Calculated properties

We ran r2SCAN+U on Mn3Fe2F12 (R-3) and found that its mean atomic volume is 13 Å³/atom.
When KCo2Sb2 (I4/mmm, no. 139) is calculated with r²SCAN, the mean atomic volume is 22 Å³/atom.
When Ba3Ti2Tc2O11 (Pm) is calculated with r2SCAN+U, the magnetic moment per atom is 0.0 μ_B/atom.
When Co3Ni (Fm-3m, no. 225) is calculated with r²SCAN, the largest atom-resolved magnetic moment is 2.10 Bohr magnetons, the saturation magnetization is 1.71 T, the absolute DOS spin polarization at EF is 66 % and the energy gain of the FM state over the most stable alternative spin configuration is 161 meV per magnetic atom.
We ran PBE0 on Fe2O(PO4) (C2/c, no. 15) and found that its calculated band-gap energy is 1.6 eV.
We ran r2SCAN+rVV10 on Cr2F5 (C2/c, no. 15) and found that its mean atomic volume is 12 Å³/atom. When it is measured, the volume is 12.87 Å³/atom (diffraction).
We ran HSE06 on ZnSeO3 (Pnma, no. 62) and found that its calculated smallest direct gap is 5.39 eV.
We ran PBE+U on Fe2OF4 (P2/m, no. 10) and found that its formation energy from the elements is -2.4 eV per atom.